Computed values

- CoNi2Si6 in No. 164, (10-10) surface, film thickness 6.6 Å: vdW-DF workfunction 4.73 eV
- ScAlN2 in No. 123, (110) surface, film thickness 10.7 Å: LDA calculated band gap 1.19 eV
- silicon(IV) oxide in No. 82, (110) surface, film thickness 18.8 Å: PBE0@PBE calculated band gap 6.43 eV [experiment: bulk SiO2 (quartz, P3121): band gap = 9.0 eV (approximate)]
- TaMoN in No. 129, carbon substituting for nitrogen (C_N), 1 in every 8 substituted: PBEsol density of states within about 0.4 eV of the Fermi energy 0.285 states/eV per atom
- HfSiS in No. 129: BLYP volume 17.7 Å^3/atom [experiment: volume = 16.52 Å³/atom (diffraction)]
- TaSn2S3Se3, sheet: r2SCAN (remark: doubtful) workfunction 5.47 eV
- Ga2SeS in No. 164, sheet, 1L: PBE+D3(BJ) (remark: doubtful) electron affinity 3.97 eV
- Zr4PtPd3Si4 in No. 6: PBE volume 16.6 Å^3/atom
- Zr4CP4 in No. 139, (100) surface, film thickness 6.9 Å: PBEsol workfunction 4.15 eV
- Si2Ge3C3 in R3m: WC (remark: doubtful: it includes the strain energy of another functional's geometry) energy relative to the composition-weighted average of Si5C3 and Ge5C3 in their P-43m forms 41.32 meV per atom
- Sn2GeSiO8 in C2/m, neutral Si-on-Sn antisite, 36-atom cell, from the pure elements: MACE-MPA-0 (machine-learned potential) formation enthalpy -2.39 eV
- SnAlInGeO6 in No. 146: PBE0@PBE calculated band gap 3.12 eV